Calculated properties

With r2SCAN, we obtain for TiWO5 in Pm, no. 6 (at 7.5 GPa) a calculated band gap of 1.64 eV.
Calculations on CdZnSSe in Pmm2, no. 25 with HSE06@PBE yield a calculated band gap of 1.94 eV. Measurements on Cd0.5Zn0.5S0.5Se0.5 (wurtzite, P63mc) find a band gap of 2.45 eV (film, 300 K, optical transmission).
Calculations on VMn in Pm-3m, no. 221 (biaxially strained by -1% in the (001) plane) with PBE yield a calculated band gap of 0.00 eV.
Calculations on KLiS in P6_3/mmc, no. 194 with r2SCANh yield a calculated band gap of 4.10 eV.
Calculations on HfZrTiO6 in P3m1, no. 156 with PBEsol yield a calculated band gap of 1.83 eV.
With PBE+D3, we obtain for orthorhombic tridymite (silicon dioxide) in C222_1, no. 20 (uniaxial strain ε = +1% along [010]) a calculated band gap of 5.55 eV. Experimentally, unstrained SiO2 (amorphous, fused silica) has a band gap of 9.0 eV (298 K).
Calculations on SiGe3O8 in Immm, no. 71 (biaxially strained by -3% in the (001) plane) with HSE06@PBE yield a calculated band gap of 5.04 eV.
With PBE+D3, we obtain for In4Ga4P5As3 in Cm, no. 8 (uniaxial strain ε = +1.6% along [010]) a calculated band gap of 0.23 eV.
With PBE0, we obtain for TiSnSi2O8 in C2, no. 5 (remark: doubtful: the cells may differ in a second way, such as a distortion that only some of them made, so their differences needn't come from the stated change) a calculated band gap of 6.20 eV.
With HSE06@PBE, we obtain for MgZnO2 in P3m1 (+0.8% uniaxial strain along [0001]) a calculated band gap of 3.28 eV. Measurements on MgZnO2 (alloy, P63mc) find a band gap of 4.5 eV (film).
With r2SCAN, we obtain for Sn8C7Ge in P3m1 (+0.8% biaxial strain in the (0001) plane) a calculated band gap of 0.00 eV.
Calculations on InAl3O6 in Cm, no. 8 with PBEsol yield a calculated band gap of 3.14 eV.
Calculations on a nanosheet of AsP (ε_biax = -0.75% in plane) with HSE06@PBE yield a calculated band gap of 1.03 eV.
With LDA, we obtain for HfWO5 in Pmm2, no. 25 (at 8 GPa) a calculated band gap of 0.00 eV.
With r2SCAN, we obtain for SrAg4PbO4 in C2 (-3% biaxial strain in the (010) plane) a calculated band gap of 2.00 eV.
Calculations on MgI2 in P63/mmc with GW (G0W0@PBE) yield a calculated band gap of 2.96 eV.
Calculations on Mg2InVO6 in Cc, no. 9 (biaxially strained by +2% in the (001) plane) with SCAN yield a calculated band gap of 2.17 eV.
Calculations on cesium silver indium chloride double perovskite with PBE+D3(BJ) yield a calculated band gap of 0.90 eV.
Calculations on HfSn3O8 in Cmmm, no. 65 (biaxially strained by -1.5% in the (001) plane) with HSE06@PBE yield a calculated band gap of 3.48 eV.
Calculations on Li2PbSn in P4/mmm, no. 123 (uniaxial strain ε = -3% along [110]) with PBEsol yield a calculated band gap of 0.00 eV.
Calculations on Li2BiNbO6 in R-3, no. 148 (at 2 GPa) with r2SCAN yield a calculated band gap of 1.99 eV.
Calculations on B20 RuGe in P2_13, no. 198 with GW (G0W0@PBE) (remark: doubtful: the step to a band edge, which was taken from another method's bands, may not hold here) yield a calculated band gap of 0.25 eV. Experiment gives it a band gap of 0.15 eV (B20 cubic, ceramic, electrical resistivity).
Calculations on LiC in Immm, no. 71 with GW (G0W0@PBEsol) yield a calculated band gap of 5.41 eV.
Calculations on C5Si7 in P3m1, no. 156 (at 4.5 GPa) with PBE+D3(BJ) yield a calculated band gap of 0.00 eV.